compound & symmetry & system & theory & remark & result & measured \\
\hline
Na$_4$SnS$_4$ (sodium tetrathiostannate) & P$\bar{4}$2$_1$c & (001) surface, slab thickness = 10.5 Å & HSE06@PBE & - & EA 3.6 eV & - \\
Al4AsP3O16 & I-4 & - & DFT (LDA) & doubtful & harmonic average of the effective mass of holes over crystal directions 5.069 m₀ & - \\
cubic silicon nitride & - & - & PET-MAD-S 1.6 (machine-learned potential) & - & volume per atom 8 Å³ per atom & Si3N4 (P63/m): volume = 10.39 Å³/atom (200 K, diffraction) \\
BiSbSeTe$_2$ & R3m & isolated sheet, 3-layer-thick film & optB86b-vdW & doubtful & E$_{vac}$ − E$_{VBM}$ 4.9 eV & - \\
PtNi (11$\bar{2}$0) surface & R$\bar{3}$m & slab thickness = 4.0 Å & DFT-PBEsol & - & net magnetic moment μ 0.7 μ_B/atom & - \\
BiInNi$_2$ (100) surface & Pmn2$_1$ & slab thickness = 4.1 Å & DFT-PBE & - & ⟨d$_{NN}$⟩ 2.542 Å; film thickness measured between the outermost atomic centers 3.651 Å; smallest interatomic separation 2.500 Å & - \\
L12 Ni3Mn & Pm-3m & (111) surface, 4.0 Å film & DFT-PBEsol & - & net magnetic moment μ 1.4 μ_B/atom & - \\
NbTaAgLiO$_6$ & C2 & - & DFT-PBE & - & ΔE$_f$ -2.3 eV atom⁻¹ & - \\